Simulation summary

Crystal; Space group; Case; Theory; Remark; Result; experiment
NiAs-type ScTe; P63/mmc; Mo substituting for Sc, 1 in 24; HSE; -; substitution energy E_sub 3.5 eV; -
Mg₃La₄Ge; P4/mmm, tetragonal; Pb substituting for Mg (14-fold site), 1 in 12; r²SCAN; -; substitution energy E_sub -1.4 eV; -
Zr2RhNi6; C2/m; -; BEEF-vdW; doubtful: it includes the strain energy of another functional's geometry; formation enthalpy -0.4 eV atom⁻¹; -
RuCuAl₄; P4/mmm, tetragonal; neutral Al-on-Cu antisite defect, under +0.75% of biaxial strain in the (001) plane, 24-atom cell; DFT-LDA; -; electronic density of states near the Fermi level (within about 0.4 eV) 0.476 states/eV per atom; -
MnAu₅Cu₆; Immm, orthorhombic; -; r²SCAN; -; "electronic density of states near the Fermi level (within about 0.4 eV) 0.305 states/eV per atom; spin polarization near the Fermi level -9.26 %; highest spin magnetic moment among all atomic sites 4.196 μ_B"; -
MnO₂; Fd3̄m, cubic; -; r²SCAN+rVV10; not the ground state; V/N 11 Å³/atom; MnO2 (P42/mnm): volume = 9.21 Å³/atom (diffraction)
FeCo3PtNi3; R-3m; neutral Co-on-Pt antisite, 32-atom cell; GGA-PBEsol; -; "average outward breathing displacement of the defect's nearest neighbours -0.045 angstrom; largest host-atom relaxation distance 0.046 angstrom"; -
LaRhGa; P-62m; (10-10) surface, 12.3 Å film; HSE; -; WF 2.5 eV; -
CdZn7S8; Pm; Hg substituting for Zn (site 4 of 7), 1 in 14; r²SCAN; -; "a-axis lattice constant 6.720 angstrom; b-axis lattice constant 3.865 angstrom; c 12.71 angstrom; average distance from the dopant site to its 4 nearest neighbors 2.519 angstrom; per-atom volume change ΔV/V_0 1.825 %"; -
ZnCd5S5Se; P2; -; r²SCAN; -; V/N 25 Å³/atom; -
Pb7S5Se2; P-1; (110) surface, 8.2 Å film; SevenNet-l3i5 (machine-learned potential); -; surface energy per unit area 0.3 J m⁻²; -
Ca3Ag2Al9; C2/m; neutral Ca vacancy (12-fold site), 28-atom cell, from the pure elements; GGA-PBEsol; -; defect formation enthalpy ΔH_f 2.7 eV; -
RuNi₅; Pmmn, orthorhombic; (010) surface plane, 7.5 Å film; HISS; -; calculated bandgap 0.0 eV; -
matlockite-type BaFI; P4/nmm; -; HSE; -; calculated minimum vertical band gap 4.910 eV; -
YCuOSe; P4/nmm, tetragonal; (100) surface plane, 7.7 Å film; SevenNet-0 (machine-learned potential); -; surface energy per unit area 0.8 J m⁻²; -
In3AlP3As; R3m; Ge substituting for As (next to 4 In), 1 in 6; HSE; -; "calculated widest DOS gap near the Fermi level E_F 0.806 eV; calculated occupied-unoccupied gap 0.000 eV"; -